Calculated properties

Crystal, Symmetry, Functional, Volume per atom [Å^3/atom], experiment
hexagonal Ba3Hf2SnO9, "P63/mmc, #194", DFT-r2SCAN, 15, -
tetragonal Cu2MnI4, "I-42m, #121", r2SCAN+U+rVV10, 31, -
tetragonal CaIr2P2, "I4/mmm, #139", DFT-r2SCAN, 16, CaIr2P2 (P3221): volume = 17.74 Å³/atom (diffraction)
cubic Fe2BO4, "Fd-3m, #227", r2SCAN+U, 9, Fe2BO4 (P21/c): volume = 9.83 Å³/atom (diffraction)
LiMnSe2, I-42d, DFT-r2SCAN, 24, -
hexagonal lanthanum cuprate (La2CuO4), "P6/mmm, #191", DFT-r2SCAN, 16, La2CuO4 (Cmce): volume = 13.58 Å³/atom (diffraction)
hexagonal SmZn3As3, "P63/mmc, #194", DFT-r2SCAN, 22, -
orthorhombic KAlSeS, "Pna21, #33", DFT-PBE, 28, -
orthorhombic cupric chloride (CuCl2), "Pnnm, #58", r2SCAN+D4, 22, CuCl2 (C2/m): volume = 21.92 Å³/atom (diffraction)
tetragonal Mn2TlSbTe, "P4/nmm, #129", DFT-r2SCAN, 29, -
rhombohedral Ti2Te2Se, "R-3m, #166", r2SCAN+rVV10, 23, -
tetragonal Hf2Ag7, "I4/mmm, #139", DFT-r2SCAN, 18, -